Computed values

With r2SCAN meta-GGA, we obtain for KS [Immm] a theoretical lowest direct band-gap energy E$_{dir}$ of 2.175 eV.

Calculations on BiSbSe$_{2}$Te [P2$_{1}$/m] (3 GPa) with r2SCAN+D3(BJ) yield a theoretical lowest direct band-gap energy E$_{dir}$ of 0.562 eV. In experiments on BiSbSe2Te (alloy, R-3m) at ambient pressure, the band gap is 0.26 eV (5 K, onset of infrared transmittance).

Calculations on Na$_{3}$AlP$_{2}$ [Ibam] with HSE06 hybrid DFT yield a theoretical lowest direct band-gap energy E$_{dir}$ of 2.321 eV.

With HISS, we obtain for MgIn2GeN4 [I-42m] a theoretical lowest direct band-gap energy E$_{dir}$ of 2.859 eV and a m$_{h}$* (harmonic average over directions) of 0.481 m_e.